Cd4Hg2SSe5 (P3m1, no. 156) | PBEsol | cell volume per atom: 27.8 Å³/atom
CsCl-type CoSi (Pm-3m), (110) surface, 11.7 Å film | PBE | DOS near EF (about ±0.2 eV): 0.567 states/eV per atom | electron spin polarization in an energy window around EF: -16.09 % | max. atomic spin moment ms: 0.646 Bohr magnetons
MnV2 (P-3m1, no. 164) | LDA | DOS near EF (about ±0.4 eV): 0.837 states/eV per atom
Hg2SeTe(11-20) surface (R3m, no. 160), 11.2 Å film | PBEsol | mean NN distance: 2.662 Å | film thickness t from the outermost nuclear positions: 9.645 Å | minimum interatomic distance: 2.591 Å
N2TiZr(110) surface (P4/mmm, no. 123), 8.9 Å film | PBE | surface energy: 1.23 J/m²
β-GaSe, two-dimensional structure, 3 layers | r2SCAN | CBM depth below vacuum: 3.82 eV [observed: GaSe (phase not stated): electron affinity 3.35 eV]
As2Fe2K(101) surface (I4/mmm, no. 139), 7.1 Å film | PBEsol | work function φ: 3.99 eV
As2Se3 (C2/m, no. 12) | LDA (remark: doubtful: it includes the strain energy of another functional's geometry) | formation enthalpy: -0.12 eV atom⁻¹ [observed: As2Se3 (P21/c): formation enthalpy -85.9 kJ/mol (at 298 K, by fluorine combustion calorimetry)]